DFT results

## sinoite (Si2N2O), at p = 20 GPa
DFT-PBEsol results
theoretical min. direct gap: 6.085 eV

## LiAgTa2O6 (R32, rhombohedral), (0001) plane strained biaxially by +1.5%
HSE06@PBE results
theoretical min. direct gap: 4.000 eV

## RbNa5S6 (Amm2, orthorhombic)
AM05 results
theoretical min. direct gap: 1.597 eV

## ordered Ga0.75Al0.25As (P3m1, trigonal), uniaxial [0001] strain of +0.75%
DFT-PBE results
theoretical min. direct gap: 0.361 eV
experiment: Ga0.75Al0.25As (alloy, F-43m): band gap = 1.81 eV (film, 300 K, direct, reflectivity)

## Ti3SiO8 (C2/m), -1% biaxial strain in the (001) plane
GW (G0W0 from PBE) results
theoretical min. direct gap: 3.009 eV

## vacancy-ordered double perovskite Cs2SnCl6, (001) biaxial strain, ε_∥ = +2%, ε_⊥ = 0
PBE+D3(BJ) results
theoretical min. direct gap: 2.675 eV
experiment: unstrained Cs2SnCl6 (vacancy-ordered double perovskite, Fm-3m): band gap = 3.9 eV

## LaAlO3 (P3m1, trigonal)
DFT-r2SCAN results
theoretical min. direct gap: 3.145 eV
experiment: LaAlO3 (R-3c): band gap = 5.6 eV (single crystal, optical measurement)

## Sn3Ge4Se4Te3 (R3m), +2.4% biaxial strain in the (0001) plane, other dimensions held
DFT-r2SCAN results
theoretical min. direct gap: 0.372 eV

## MgZnSn4O10 (Amm2, orthorhombic), (001) plane strained biaxially by +2%
HSE06@PBE results
theoretical min. direct gap: 3.205 eV

## cubic perovskite CaZrO3, at p = 6 GPa
PBE0@PBE results
theoretical min. direct gap: 6.370 eV

## ordered W0.5Mo0.5Si2 (P2, monoclinic), uniaxial [100] strain of +3%
DFT-r2SCAN results
remark: doubtful: the gap is so narrow that the bands may be crossed or inverted
theoretical min. direct gap: 0.545 eV

## InCu7O4 (C2/m, monoclinic), (001) plane strained biaxially by +1.5%
DFT-r2SCAN results
theoretical min. direct gap: 0.722 eV